## Mg₂V₂O₇ (110) surface (space group C2/m, No. 12), film thickness 15.1 Å
SevenNet-0 (machine-learned potential) results
surface energy per unit area: 0.54 J m⁻²

## ZrTiTa₂Ge₂ (space group Cmcm, No. 63)
PBEsol results
volume per atom: 17.5 Å³ per atom

## CdHg₄Se₂Te₃ (space group R3m, No. 160)
HSE12s results
calculated bandgap energy: 0.00 eV

## ScRh₄Ga₃ (space group Pmmm, No. 47), neutral vacant Ga site (Vac_Ga) (next to 6 Ga and 8 Rh), 32 atoms per supercell
HSE06 results
mean density of states in a window of roughly ±0.4 eV centred on E_F: 0.193 states/eV per atom

## TaCo₂Ga (110) surface (space group Fm-3m, No. 225), film thickness 6.2 Å
WC results
remark: doubtful
maximum atom-resolved spin moment: 0.004 μB

## Zr₂TiVN₄ (space group R3m, No. 160), Fe on the vanadium site (Fe_V), site fraction 1/4
PBEsol results
remark: doubtful: the cells may differ in a second way, such as a distortion that only some of them made, so their differences needn't come from the stated change
energy of substitution: 2.40 eV

## MgSnN₂ (110) surface (space group I-42d, No. 122), film thickness 5.1 Å
HSE06 results
calculated bandgap energy: 1.55 eV
lab value: bulk MgSnN2 (alloy, Fm-3m): band gap = 2.3 eV

## Bi₂TeSeS (space group C2/m, No. 12)
LDA results
electron effective mass: 0.10 m0

## AgCu₂GaS₄ (010) surface (space group Pmn2₁, No. 31), film thickness 12.7 Å
PBEsol results
mean density of states in a window of roughly ±0.2 eV centred on E_F: 0.729 states/eV per atom

## Au3Cu (space group Pm-3m)
PBEsol results
mean density of states in a window of roughly ±0.4 eV centred on E_F: 0.297 states/eV per atom

## WNi₃ (space group P6₃/mmc, No. 194)
r²SCAN+rVV10 results
remark: doubtful: it includes the strain energy of another functional's geometry
E_form: 0.02 eV atom⁻¹

## Fe₂PtPdNi₄ (space group P4/mmm, No. 123), neutral antisite Fe on the Pd sublattice (Fe_Pd), 32 atoms per supercell, pure elements as reference
r2SCAN results
formation energy E_f: 0.18 eV

## zinc-blende InN, Ni on the In site (Ni_In), site fraction 1/16
r²SCAN+rVV10 results
total spin magnetic moment of the cell: 2.926 μB
maximum atom-resolved spin moment: 1.747 μB

## W₂CrSe₄Te₂ (space group P3m1, No. 156), As on the Se site (As_Se) (site 1 of 4), site fraction 1/16
v2-sregTM results
remark: doubtful: the moment doesn't fit the electron count, so bands are partly filled on this k-mesh
total spin magnetic moment of the cell: 8.686 μB
maximum atom-resolved spin moment: 2.599 μB

## NbAu₂ (space group P6/mmm, No. 191)
MVS results
mean density of states in a window of roughly ±0.4 eV centred on E_F: 0.356 states/eV per atom

## Ge₅Si₂ (space group Imm2, No. 44), neutral vacant Ge site (Vac_Ge) (site 6 of 6), Ge-rich limit, 28-atom supercell
PET-MAD-S 1.6 (machine-learned potential) results
formation energy E_f: 2.81 eV